orthorhombic TaNb2Al9 in Immm was studied in DFT (r2SCAN), where its formation enthalpy equals -0.45 eV/atom.
Within DFT (PBE), Cd8Se4TeS3 in R3m is found to have a formation enthalpy of -0.60 eV/atom.
MnP-type NiGe was studied in DFT (PBE), where its formation enthalpy equals -0.31 eV/atom.
Within DFT (LDA), GaAl5As5P in Pm (remark: doubtful: it includes the strain energy of another functional's geometry) is found to have a formation enthalpy of -0.45 eV/atom.
Within DFT (PBE), orthorhombic Cd3CoSe4 in Amm2 is found to have a formation enthalpy of -0.42 eV/atom.
An ultrathin sheet of rhombohedral BiSbSTe2 in R3m (1 layer) was studied in PET-OMAD-S+D3(BJ) (machine-learned potential), where its formation enthalpy equals -0.08 eV/atom.
α-quartz SiO2 was studied in DFT (PBE) (remark: doubtful: it includes the strain energy of another functional's geometry), where its formation enthalpy equals -2.68 eV/atom. Experimentally, SiO2 (P3221) has a formation enthalpy of -910.9 kJ/mol (298 K, Kubaschewski thermochemical tables).
Within DFT (PBEsol), WC-type NbN in P-6m2 is found to have a formation enthalpy of -1.37 eV/atom. In the lab, NbN (phase not stated) shows a formation enthalpy of -56.2 kcal/mol (298 K).